DFT results

We ran EAM (force field) on Cu3Ag (space group Pmmm, No. 47) (remark: doubtful: it relaxed to a cell whose proportions differ from the given one's by over 8%) and found that its volume is 13.7 Å³/atom.
When Ru2Si3 (space group I4/mmm, No. 139) is calculated with DFT-HSE06, the volume is 12.8 Å³/atom. In the lab, Ru2Si3 (P-4c2) shows a volume of 13.47 Å³/atom (diffraction).
We ran PET-OMat-S (machine-learned potential) on AlCu2Ni2 (space group I4/mmm, No. 139) (+2% biaxial strain in the (001) plane) and found that its volume is 11.7 Å³/atom.
When Sn4CoFe (space group I422, No. 97) is calculated with DFT-PBEsol, the volume is 17.9 Å³/atom.
We ran DFT-HSE06 on Ga2CuIr2VTi2 (space group P-4m2, No. 115) and found that its volume is 14.1 Å³/atom.
When β-TaNO (space group P21/c) (-0.8% biaxial strain in the (010) plane) is calculated with DFT-PBEsol, the volume is 10.5 Å³/atom. In experiments on unstrained TaNO (P21/c), the volume is 10.76 Å³/atom (diffraction).
When LaBiO2Te (space group I4mm) is calculated with DFT (LDA), the volume is 20.0 Å³/atom.
We ran DFT-PBEsol on AlGaCu2SeS3 (space group P1, No. 1) and found that its volume is 18.9 Å³/atom.